O6 Pb2 Sn1 Ti1 (P4/mmm, #123)
functional: HSE06
theoretical bandgap: 3.03 eV

Co3 Fe1 (Cmmm, #65), (001)-plane biaxial strain: +1.2%
functional: MACE-MPA-0 (machine-learned potential)
mean atomic volume: 11.4 Å^3/atom

Al3 Ca2 Ni1 O8 (P2$_{1}$, #4)
functional: PBE+U
formation energy: -2.96 eV/atom

Mg1 O2 Zn1 (P4/mmm, #123), +1.5% biaxial strain in (001), no Poisson relaxation
functional: LDA
theoretical bandgap: 1.40 eV
observed: Mg0.5Zn0.5O (alloy): band gap 4.5 eV (film)

Cs2 F6 Si1 (Fm$\bar{3}$m, #225), same cell size and shape as Rb$_{2}$SiF$_{6}$
functional: HSE06@PBE
theoretical minimum direct band gap: 9.836 eV

As4 Ga1 In2 Y1 (Pmm2, #25)
functional: r2SCAN
density of electronic states g(E) within roughly 0.2 eV on either side of the Fermi level: 0.466 states/eV per atom

WSe3 (P4/ncc)
functional: GFN1-xTB (tight binding)
remark: doubtful: it relaxed to a cell whose proportions differ from the given one's by over 8%
mean atomic volume: 25.9 Å^3/atom

Fe1 Na1 O2 (C2/m, #12), (001)-plane biaxial strain: +1%
functional: PBEsol
remark: doubtful
b lattice parameter: 2.980 Å
mean distance to the closest neighbouring atom: 2.097 Å
minimum first-shell coordination distance d$_{min}$ of O: 2.009 Å
maximum first-shell O–neighbour separation r$_{max}$: 2.109 Å

LaFeO3 (R-3c)
functional: r2SCAN+rVV10
total magnetic moment per atom: 0.81 μB per atom
observed: LaFeO3 (orthorhombic perovskite, Pnma): saturation moment per atom 0.0088 μB (single crystal, in a saturating field, weak ferromagnetic moment of canted antiferromagnet, bulk)

In1 O7 Sc1 Si2 (C2, #5)
functional: SevenNet-0 (machine-learned potential)
mean atomic volume: 12.1 Å^3/atom

Cu3 P1 Sb1 (Pmm2, #25)
functional: r2SCAN+D3(BJ)
remark: doubtful: it includes the strain energy of another functional's geometry
formation energy: 0.08 eV/atom

As1 K1 Te2 (P4/mbm, #127)
functional: r2SCAN
a: 8.353 Å
unit-cell edge length c: 3.844 Å
D$_{calc}$: 4.572 g/cm³
mean distance to the closest neighbouring atom: 2.984 Å

Fe1 Li1 O8 S2 (C2/m, #12), at 2 gigapascals
functional: PBE
theoretical bandgap: 0.45 eV

Ga1 N3 Sc1 Y1 (P3m1, #156), same cell size and shape as YScInN$_{3}$
functional: LDA
remark: without LO-TO splitting
highest-frequency Γ mode without LO–TO splitting: 564 cm⁻¹

CoMnP2O8 (P21/m)
functional: PBE+U
formation energy: -2.26 eV/atom

Al2 Ga1 In2 P5 (Cm, #8)
functional: PBE
m$_{e}$*: 0.12 m₀

Ge1 O4 Ti1 (P$\bar{4}$m2, #115)
functional: PBE
D$_{calc}$: 4.986 g/cm³
mean distance to the closest neighbouring atom: 1.865 Å
a: 3.323 Å
unit-cell edge length c: 5.565 Å
Ti-site bond length averaged over the 4 nearest neighbours: 1.864 Å

Cd3 S2 Se2 Zn1 (Pm, #6), [010] axis strained uniaxially by -1.5%
functional: PET-MAD-S 1.6 (machine-learned potential)
mean atomic volume: 25.3 Å^3/atom

Ba2 O6 Ti1 Zr1 (P4/mmm, #123), [110] axis strained uniaxially by -1.2%
functional: MACE-MPA-0+D3(BJ) (machine-learned potential)
strain energy E$_{s}$: 1.549 meV atom⁻¹
σ$_{uniaxial}$ (tensile > 0): -2.963 GPa

Be2 Cl1 Ga1 N2 (P$\bar{6}$m2, #187)
functional: PET-OMAD-S+D3(BJ) (machine-learned potential)
wavenumber of the lowest-lying optical phonon at the Brillouin zone centre (negative if imaginary): -178.1 cm⁻¹

C14 Laves phase NbFe$_{2}$, (0001)-plane biaxial strain: -1%
functional: PBE
density of electronic states g(E) within roughly 0.4 eV on either side of the Fermi level: 1.370 states/eV per atom
spin polarisation in the vicinity of the Fermi level: -5.23 %
maximum atom-resolved spin moment: 1.306 Bohr magnetons
strain energy E$_{s}$: 3.163 meV atom⁻¹
avg. in-plane stress (+ = tension): -3.139 GPa

NaCl-type SrO
functional: GW (G₀W₀@PBE)
theoretical minimum direct band gap: 5.091 eV
observed: smallest direct gap 5.79 eV (NaCl type, single crystal, 2 K, direct gap at X point)

Cd1 Hg2 Te4 Zn1 (P$\bar{4}$2m, #111), [001] axis strained uniaxially by +1%
functional: PBEsol
strain energy E$_{s}$: 0.246 meV atom⁻¹
σ$_{uniaxial}$ (tensile > 0): 0.279 GPa

Fe3C (Pnma), -2.4% biaxial strain in the (001) plane, other dimensions held
functional: PBEsol
total magnetic moment per atom: 1.08 μB per atom
observed: unstrained Fe3C (cementite, Pnma): saturation moment per atom 1.2 μB (291 K, average per Fe atom at 18 C)

C3 Si2 (R3m, #160), (11$\bar{2}$0)-plane biaxial strain: -3%
functional: PBEsol
(11$\bar{2}$0) out-of-plane strain: 1.318 %

Ge1 O6 Sn1 Zn2 (R3, #146), +3% biaxial strain in (10$\bar{1}$0), no Poisson relaxation
functional: PBE
avg. in-plane stress (+ = tension): 10.54 GPa

Al2 As1 P1 (Pmn2$_{1}$, #31), +1.6% biaxial strain in (001), no Poisson relaxation
functional: HSE06
theoretical bandgap: 2.33 eV

delafossite AgGaO$_{2}$ (R$\bar{3}$m, #166)
functional: PBEsol
mean atomic volume: 11.9 Å^3/atom
observed: AgGaO2 (Pna21): volume 13.59 Å³/atom (293 K, diffraction)

Hf1 S4 W1 (P$\bar{6}$m2, #187), same cell size and shape as WMoS$_{4}$
functional: PBE+D3(BJ)
mean distance to the closest neighbouring atom: 2.435 Å
Hf-site bond length averaged over the 6 nearest neighbours: 2.466 Å

Al2 Co1 Ni1 (P2/m, #10), (010)-plane biaxial strain: +1.5%
functional: WC
total magnetic moment per atom: 0.20 μB per atom

Mn2NiCuSb2 (R3m)
functional: WC
total magnetic moment per atom: 1.42 μB per atom

Ge1 O6 Si2 (C222, #21), (001)-plane biaxial strain: -1.5%
functional: PET-MAD-S 1.6 (machine-learned potential)
mean atomic volume: 14.3 Å^3/atom